chalcopyrite AgAlTe$_{2}$, Hg replacing Ag, 1 in 8 | optB88-vdW (remark: doubtful) | total spin magnetic moment of the cell 0.399 Bohr magnetons | largest atomic spin magnetic moment 0.105 Bohr magnetons
Nb3VO8 in Pm | DFT-LDA (remark: doubtful: it includes the strain energy of another functional's geometry) | energy of mixing ΔE$_{mix}$ (reference states: VO$_{2}$ and NbO$_{2}$, both in space group Pnma) 2.557 meV per atom
KNaC$_{2}$ in Pnma, #62 | r²SCAN | formation enthalpy 0.05 eV atom⁻¹
KNaPH in P3m1, #156, Ba replacing K, 1 in 18 | r²SCAN (remark: doubtful) | total spin magnetic moment of the cell 0.440 Bohr magnetons | largest atomic spin magnetic moment 0.013 Bohr magnetons
W2S2SeTe in P3m1, neutral S vacancy (site 3 of 4), 36-atom cell, from the pure elements | r2SCAN+rVV10 | defect formation enthalpy ΔH$_{f}$ 3.96 eV
Pt$_{5}$GaBi in P4/mmm, #123, As replacing Bi, 1 in 4 | HSEsol | electronic density of states near the Fermi level (within about 0.4 eV) 0.182 states/eV per atom
Ca$_{2}$Pd$_{3}$Zn in R-3m, #166, Zr replacing Ca, 1 in 8 | r²SCAN | energy of substitution 1.05 eV
BaAuGa in P2$_{1}$3, #198, (001)-oriented surface, 13.8 Å film | HISS | calculated E$_{g}$ 0.00 eV
CaPbF6 in Fm-3m, In substituting for Pb, 1 in 4 | GGA-PBEsol | total spin magnetic moment of the cell 1 Bohr magnetons | largest atomic spin magnetic moment 0.129 Bohr magnetons
AgPt3AlGa in Pmc21 | HISS+SOC (remark: doubtful: it includes the strain energy of another functional's geometry) | energy of mixing ΔE$_{mix}$ (reference states: Ag$_{4}$AlGa and Pt$_{4}$AlGa, both in space group Pmc21) -66.62 meV per atom
Zn$_{2}$GeSe$_{4}$ in I-42d, #122 | HSE | volume 24.1 A^3/atom
beta-InSe in P63/mmc | HSE | calculated widest gap in the density of states around E$_{F}$ 1.260 eV | calculated HOMO-LUMO gap 1.260 eV; vs expt.: band gap 1.34 eV (as the energy of the lowest free exciton, at 17 K, by optical absorption, on a single crystal)
WMo2AlN4 in P3m1, neutral N vacancy (next to 1 Mo and 3 W), 32-atom cell | r²SCAN | mean outward relaxation of the nearest neighbours around the defect -0.004 Å | largest displacement magnitude among host-lattice atoms 0.204 Å
K$_{2}$Mg$_{2}$AsBi in P4mm, #99, Cu replacing Mg, 1 in 8 | HSE | calculated widest gap in the density of states around E$_{F}$ 0.803 eV | calculated HOMO-LUMO gap 0.000 eV
CuZnOS in P3m1, #156, (11-20)-oriented surface, 10.0 Å film | GGA-PBEsol | γ$_{surf}$ 0.56 J m⁻²
Cu3Al2 in R-3m, (10-11) surface, 9.3 Å film | r2SCAN-L (remark: doubtful: it includes the strain energy of another functional's geometry) | γ$_{surf}$ 1.28 J m⁻²